Within SevenNet-0 (machine-learned potential), α-Si3N4 (space group P31c, #159) (-3.6% biaxial (0001) strain at constant perpendicular cell length) is found to have a strain energy per atom of 48.47 meV/atom and an average in-plane normal stress (+ tensile, − compressive) of -21.42 GPa. Within PBEsol, monoclinic Co2Pt2GeSi3 (space group Pm, #6) is found to have an average volume per atom of 13 Å³/atom. tetragonal Na2Ge2Cl3Br3 (space group P-4m2, #115) was studied in PBEsol, where its volumetric mass density equals 3.067 g/cm3, its mean distance to the closest neighbouring atom equals 2.817 Å, its unit-cell edge length a equals 5.257 Å, its c equals 10.53 Å and its mean bond length between the Na site and its 12 nearest neighbours equals 3.720 Å. TiMoN2 (space group P-6m2) (-1.2% uniaxial strain along [1-100]) was studied in PBE, where its D(E) averaged from about 0.2 eV below to about 0.2 eV above E_F equals 0.585 states/eV per atom, its mean magnitude of the group velocity on the Fermi surface equals 2.491 10⁵ m/s, its strain energy per atom equals 1.943 meV/atom and its axial stress under uniaxial loading (tensile positive) equals -5.253 GPa. Within PBEsol, trigonal Ru3Ni5Ge2Si2 (space group P3m1, #156) (+0.8% biaxial strain parallel to (0001)) is found to have a unit-cell edge length a of 4.028 Å, a c of 10.25 Å, a volumetric mass density of 9.204 g/cm3, a mean distance to the closest neighbouring atom of 2.403 Å, a d_min(Ru–first shell) of 2.396 Å and a longest Ru–X distance (X = first-shell neighbor) of 2.883 Å. When Al3GaO6 (alloy, R-3c) is measured, the band gap is 7.88 eV (film, XPS energy-loss onset). Within HSEsol, rhombohedral Al3GaO6 (space group R3, #146) (under an applied pressure of 12 GPa) is found to have a computed energy gap of 7.2 eV. orthorhombic EuPd2Ga (space group Pnma, #62) was studied in PBE+U, where its average volume per atom equals 20 Å³/atom. tetragonal Fe4CoNi3 (space group I4/mmm, #139) was studied in PBEsol, where its net magnetization equals 1.6 μB/atom.